formula & symmetry & system & method & remark & result & observed \\
\hline
Ag & Fm-3m & (311) surface, 12.2 Å film & r2SCAN+rVV10 & doubtful: it includes the strain energy of another functional's geometry & surface formation energy 1.29 J/m2 & Ag (Fm-3m): mean surface energy = 1.14 J/m² (crystal-vapour) \\
Sn$_{6}$GaBi & P4/mmm, tetragonal & - & DFT-r2SCAN & - & atomic volume 26.9 A^3/atom & - \\
Tl4PbTe3 & I4/mcm & Br substituting for Te (8-fold site), 1 in 12 & DFT-HSE06 & - & calculated widest gap in the density of states around E$_{F}$ 0.519 eV; calculated ε(lowest unoccupied) − ε(highest occupied) 0.000 eV & undoped Tl4PbTe3 (tetragonal, I4/mcm): band gap = 0.19 eV (single crystal, ellipsometry / UV-vis diffuse reflectance) \\
IrCuAl$_{2}$ & Cmme, orthorhombic & - & DFT-PBEsol & - & DOS near E$_{F}$ (about ±0.4 eV) 0.087 states/eV per atom & - \\
Na$_{2}$HgF$_{4}$ & C2/m, monoclinic & (001) slab, d$_{slab}$ = 10.2 Å & DFT-HSE06 & - & surface formation energy 0.25 J/m2 & - \\
Cu$_{2}$NiO$_{3}$ & Pmmn, orthorhombic & (010) slab, d$_{slab}$ = 4.7 Å & HSEsol & not the ground state & DOS near E$_{F}$ (about ±0.2 eV) 0.212 states/eV per atom; spin polarisation near the Fermi level -1.50 % & - \\
RuRh$_{4}$Pt$_{4}$ & I4/mmm, tetragonal & (100) slab, d$_{slab}$ = 16.3 Å & DFT-PBEsol & - & DOS near E$_{F}$ (about ±0.2 eV) 1.502 states/eV per atom & - \\
TiCrAs & P-62m, hexagonal & (10-10) slab, d$_{slab}$ = 22.7 Å & DFT-PBEsol & - & DOS near E$_{F}$ (about ±0.2 eV) 0.639 states/eV per atom; spin polarisation near the Fermi level -13.22 %; largest atomic spin magnetic moment 2.146 μ_B & - \\